compound	symmetry	system	method	remark	result	experimental value
hcp Mg	P63/mmc	(10-10) surface, 16.5 Å film	DFT (PBEsol)	-	vacuum work function 3.68 eV	Mg (P63/mmc): work function 3.66 eV
SrIn2	-	(10-10) film, about 9 Å thick, with Hg for the outermost In	DFT (PBEsol)	doubtful	DOS near EF (about ±0.2 eV) 0.761 states/eV per atom	-
BeCdHg2Zn4Se4Te4	Fmm2	-	DFT (PBEsol)	-	ΔEf -0.40 eV/atom	-
rutile TiO2	P42/mnm	(101) surface, 7.5 Å film	DFT (PBE)	-	ionisation energy 6.48 eV	TiO2 (P42/mnm): ionisation energy 8.2 eV ((110) face)
MnFeCo	I4mm	-	DFT (PBEsol)	-	DOS near EF (about ±0.2 eV) 1.211 states/eV per atom; average vF 2.767 10⁵ m/s; electron spin polarization in an energy window around EF 28.61 %; GH 93.73 GPa; Young's modulus (Voigt–Reuss–Hill average) 233.7 GPa; single-crystal elastic constant C11 231.9 GPa	-
ordered Al0.25Ga0.75	Pm-3m	-	DFT (PBE)	-	V/N 18.3 Å^3/atom	-
hexagonal Laves phase YOs2(10-10)	-	film thickness 9.1 Å	DFT (r2SCAN)	-	DOS near EF (about ±0.2 eV) 1.240 states/eV per atom	-
SrCaN	P2/m	-	PET-OMat-S (machine-learned potential)	-	ΔEf -0.68 eV/atom	-
MoRuGe2	P21	(100) surface, 14.7 Å film	PET-OMat-S (machine-learned potential)	-	surface energy γ 1.85 J m-2	-
Sc3In2Ga3BAl3N12	P3	-	r2SCAN+D3(BJ)-ATM	-	calculated bandgap energy 2.12 eV	-
PbCdTe2	P1	neutral Cd vacancy (V(Cd)) (site 3 of 3), 24-atom simulation cell	DFT (PBEsol)	-	calculated highest occupied to lowest unoccupied eigenvalue gap 0.000 eV	-
D022 ZrAl3(100)	I4/mmm	film thickness 4.0 Å	PET-OMAD-S (machine-learned potential)	-	surface energy γ 1.72 J m-2	-